| compound | symmetry | method | result | experiment |
|---|---|---|---|---|
| monoclinic Sc2MgSiO6 | P21/c | HSE06 | calculated minimum vertical gap between the valence and conduction bands 6.63 eV | - |
| Rb2GeTeO6 | P-31c | HSE06 | calculated minimum vertical gap between the valence and conduction bands 4.74 eV | - |
| tetragonal cesium gold oxide (Cs4Au2O) | I-42m | HSE06 | calculated minimum vertical gap between the valence and conduction bands 1.61 eV | - |
| orthorhombic LiSi2N3 | Cmc21 | HSE06 | calculated minimum vertical gap between the valence and conduction bands 6.99 eV; mass density 3.02 g/cc | - |
| BiTeCl | P4/nmm | HSE06 | calculated minimum vertical gap between the valence and conduction bands 1.21 eV | BiTeCl (polar hexagonal layered, P63mc): band gap 0.7 eV (optical spectroscopy) |
| orthorhombic lutetium hafnium oxide (Lu2HfO5) | Cmcm | HSE06 | calculated minimum vertical gap between the valence and conduction bands 5.89 eV | - |
| rhombohedral iron chromium sulfide (FeCr3S6) | R3 | r²SCAN | calculated minimum vertical gap between the valence and conduction bands 0.78 eV | - |
| orthorhombic sodium manganese oxide (Na2MnO4) | Cmcm | r2SCAN+U+rVV10 | calculated minimum vertical gap between the valence and conduction bands 0.35 eV | - |